First-principles data

Task: estimate the r²SCAN+rVV10 result for lithium iodide (LiI) in P6_3/mmc, hexagonal.
Answer: heat of formation -1.2 eV atom⁻¹
When LiI (NaCl type, Fm-3m) is measured, the formation enthalpy is -64.6 kcal/mol (298 K).

Task: estimate the DFT-r2SCAN result for MnAsO4 in C2/c.
Answer: heat of formation -1.6 eV atom⁻¹

Task: estimate the HSEsol result for Al2InAsP2 in Cmc2_1, orthorhombic.
Answer: heat of formation -0.6 eV atom⁻¹

Q: What does r²SCAN+U give for CoPt3O6 in Cmmm?
A: The heat of formation is -0.9 eV atom⁻¹.

Task: estimate the r²SCAN+U result for CrFeLi2O4 in C2/m, monoclinic.
Answer: heat of formation -2.2 eV atom⁻¹

Q: What does HSEsol give for AgBr2 in C2/c, monoclinic?
A: The heat of formation is -0.2 eV atom⁻¹.

Task: estimate the DFT-r2SCAN result for MnLi2TeSe in I2_12_12_1, orthorhombic.
Answer: heat of formation -1.0 eV atom⁻¹

Task: estimate the DFT-PBE result for tantalum heminitride (Ta2N) in P-31m, trigonal (no spin).
Answer: heat of formation -0.9 eV atom⁻¹
In experiments on Ta2N (P-31m), the formation enthalpy is -270.7 kJ/mol (298.15 K, combustion bomb calorimetry).